Calculated properties

Formula & Symmetry & System & Method & Remark & Result & measured \\
\hline
hexagonal intermetallic Ru$_3$Rh & P$\bar{6}$m2 & -0.5% biaxial strain in the (0001) plane & DFT (LDA) & - & electronic density of states near the Fermi level (within about 0.4 eV) 0.972 states/eV per atom & - \\
β-diniobium nitride & - & - & DFT-PBEsol & - & ΔE$_f$ -1.1 eV atom⁻¹ & formation enthalpy -255.6 kJ/mol, or -0.8832 eV/atom (298.15 K, combustion bomb calorimetry) \\
diamond cubic silicon (111) & Fd$\bar{3}$m & d$_{slab}$ = 12.6 Å, hydrogen termination & LAK & - & ionization energy 5.0 eV & - \\
tetragonal TaAs (tantalum arsenide) & I4$_1$md & (100) surface plane, thickness t = 6.9 Å & LAK & doubtful: so small a gap may close between the k-points & computed band-gap energy 0.0 eV & - \\
NbPS & Immm & neutral S-on-Nb antisite, 30-atom cell, from the pure elements & DFT-PBEsol & doubtful: it includes the strain energy of another functional's geometry & energy of formation 4.1 eV & - \\
trigonal aluminum indium nitride (Al$_2$InN$_3$) & P$\bar{3}$m1 & (10$\bar{1}$0) surface plane, thickness t = 7.9 Å & PBE+D3(BJ) & - & E$_{vac}$ − E$_F$ 4.6 eV & - \\
tetragonal barium aluminum telluride (BaAl$_2$Te$_4$) & I422 & (100) surface plane, thickness t = 8.5 Å & DFT-HSE06 & - & ionization energy 6.0 eV & - \\
trigonal ordered Al$_{0.375}$In$_{0.125}$Ga$_{0.5}$As & P3m1 & - & DFT-PBE & - & hole effective mass (harmonic mean over directions) 0.095 m₀; mixing energy relative to InGaAs$_2$ and AlGaAs$_2$ in the P3m1 structure 0.427 meV per atom & - \\
wurtzite mercury sulfide (10$\bar{1}$0) & P6$_3$mc & thickness t = 14.4 Å & PBEsol+D3(BJ) & - & ionization energy 5.6 eV & HgS (phase not stated): ionisation energy 5.9 eV (photoelectric threshold) \\
rhombohedral ordered InSe$_{0.5}$S$_{0.5}$ & R3m & - & PET-OMat-S+D3(BJ) (machine-learned potential) & without LO-TO splitting & ω$_{max}$(Γ) 260 cm^-1 & - \\
cubic diamond (carbon) & - & (110) surface plane, d$_{slab}$ = 6.3 Å, hydrogen termination & DFT-PBEsol & - & ionization energy 3.3 eV & - \\
Ge2SiC & P3m1 & (11-20) surface, 3.5 Å film & DFT (LDA) & - & electronic density of states near the Fermi level (within about 0.2 eV) 0.128 states/eV per atom & - \\
rhombohedral ordered Mg$_{0.5}$Cd$_{0.5}$SnO$_3$ & R3 & point defect O$_{i}^{0}$, supercell size: 40 atoms, reference: pure elements & DFT-PBE & - & energy of formation 1.8 eV & - \\
hexagonal lanthana (0001) & - & thickness t = 18.5 Å & DFT-PBE & - & average nearest-neighbor distance 2.439 Å; film thickness (nucleus to nucleus) 16.67 Å; closest atom–atom distance 2.356 Å & - \\
monoclinic ordered Sn$_{0.5}$Ge$_{0.5}$Si$_2$N$_4$ & Pm & point defect Sn$_{Si}^{0}$ (site 3 of 4), 28-atom supercell & DFT-PBE & - & mean radial displacement of the defect's first coordination shell (positive outward) 0.231 Å; maximum host-atom displacement 0.407 Å & - \\
orthorhombic ordered Zr$_{0.5}$Ti$_{0.5}$WN & Amm2 & - & DFT-PBE & doubtful: the cell's symmetry or starting geometry may have kept it from a lower structure & electronic density of states near the Fermi level (within about 0.2 eV) 0.688 states/eV per atom & - \\
triclinic ordered Mg$_{0.25}$Cd$_{0.5}$Zn$_{0.25}$Te$_{0.5}$S$_{0.5}$ & P1 & - & PET-OMat-S (machine-learned potential) & - & mean atomic volume 28 Å3/atom & - \\
monoclinic BiSnSbTe$_4$ & C2/m & point defect Te$_{Sn}^{0}$, 42-atom supercell & rVV10 & - & mean radial displacement of the defect's first coordination shell (positive outward) 0.018 Å; maximum host-atom displacement 0.263 Å & - \\
KAgGeF6 & F-43m & Sb substituting for Ge, 1 in 4 & DFT-PBE & doubtful & substitution energy 1.6 eV & - \\
zinc-blende titanium carbide & - & point defect v$_{Ti}^{0}$, 32-atom supercell & DFT (LDA) & - & mean radial displacement of the defect's first coordination shell (positive outward) 0.347 Å; maximum host-atom displacement 0.347 Å & - \\
cubic strontium chloride & - & point defect Br$_{Cl}$, 1 of 16 replaced & HSE06@PBE & - & computed largest energy gap near the Fermi level 6.381 eV; computed E$_{LUMO}$ − E$_{HOMO}$ 6.381 eV & undoped SrCl2 (Fm-3m): band gap 7.5 eV (Cl K and L2) \\
C16 NiZr$_2$ & I4/mcm & - & DFT-PBE & - & unit-cell edge length a 6.503 Å; cell length c 5.236 Å & a = 6.49, c = 5.252 Å \\
PbSe (lead selenide) & - & (110)-cut slab, thickness ≈ 13 Å & r²SCAN+rVV10 & - & CBM depth below vacuum 3.8 eV & - \\
AlSi2TaO8 & I-4m2 & neutral Si vacancy (site 2 of 2), 24-atom cell & DFT (LDA) & - & total spin magnetic moment of the cell 2 Bohr magnetons; largest single-site spin moment (m$_{max}$) 0.821 Bohr magnetons & - \\
TlInS2-II & R-3m & (11-20) surface, 3.8 Å film & DFT-PBEsol & - & computed band-gap energy 1.6 eV & bulk TlInS2 (layered, C2/c): band gap 2.28 eV (fundamental absorption edge) \\
orthorhombic SiO$_2$ (silica) & Pna2$_1$ & (010) surface plane, thickness t = 10.7 Å & DFT-PBE & - & ionization energy 8.1 eV & SiO2 (amorphous): ionisation energy 9.4 eV \\
orthorhombic gallium aluminum arsenide (GaAl$_5$As$_6$) & Pmm2 & - & PET-OMat-S (machine-learned potential) & - & ΔE$_f$ -0.5 eV atom⁻¹ & - \\
zinc-blende CdS & F-43m & - & DFT-HSE06 & - & computed band-gap energy 2.1 eV & band gap 2.4 eV (zincblende, 300 K, direct) \\
alpha-PbF2 & Pnma & (010) surface, 9.6 Å film & DFT (LDA) & doubtful: it includes the strain energy of another functional's geometry & surface energy σ 0.5 J/m2 & - \\
orthorhombic GeZrO$_4$ (010) & Cmmm & thickness t = 13.4 Å & DFT-r2SCAN & - & CBM depth below vacuum 5.9 eV & - \\
hexagonal TaSiC$_2$ & P6$_3$mc & - & DFT (LDA) & - & electronic density of states near the Fermi level (within about 0.4 eV) 0.354 states/eV per atom & - \\
2H-silicon carbide (10$\bar{1}$0) & - & d$_{slab}$ = 8.0 Å, hydrogen termination & DFT (LDA) & - & ionization energy 5.2 eV & - \\